Computed values

At the DFT-PBEsol level, BaAg8 (Cmcm) shows a volume of 21.6 Å³ per atom.
At the r2SCAN+rVV10 level, monoclinic Be<sub>4</sub>MgS<sub>5</sub> (No. 4) shows a volume of 15.8 Å³ per atom.
At the DFT-r2SCAN level, SnV<sub>2</sub>C MAX phase shows a volume of 13.5 Å³ per atom.
At the r2SCAN+U level, orthorhombic NiK<sub>2</sub>F<sub>5</sub> (No. 19) shows a volume of 14.2 Å³ per atom.
At the DFT-r2SCAN level, Sc4BiS2 (Cmcm) shows a volume of 20.9 Å³ per atom.
According to r2SCAN+rVV10, cubic antiperovskite SnBa<sub>3</sub>O has a volume of 32.2 Å³ per atom. Experiment gives SnBa3O (Pm-3m) a volume of 32.34 Å³/atom (diffraction).
At the DFT-r2SCAN level, orthorhombic PbPtTi<sub>6</sub> (No. 53) shows a volume of 17.1 Å³ per atom.
According to DFT-r2SCAN, cubic Ir<sub>3</sub>Ba<sub>2</sub>O<sub>9</sub> (No. 197) has a volume of 15.1 Å³ per atom.
At the DFT-r2SCAN level, trigonal Fe<sub>3</sub>CsTe<sub>3</sub> (No. 147) shows a volume of 29.0 Å³ per atom.
According to DFT-r2SCAN, Fe3Al2Si3 (P-1) has a volume of 12.0 Å³ per atom. Measurements on Fe3Al2Si3 (P-1) find a volume of 12.54 Å³/atom (293 K, diffraction).
At the DFT-r2SCAN level, tetragonal Mn<sub>2</sub>LaNaAs<sub>2</sub>O (No. 129) shows a volume of 19.7 Å³ per atom.
At the DFT-r2SCAN level, tetragonal BeMgSi<sub>2</sub>As<sub>4</sub> (No. 82) shows a volume of 21.1 Å³ per atom.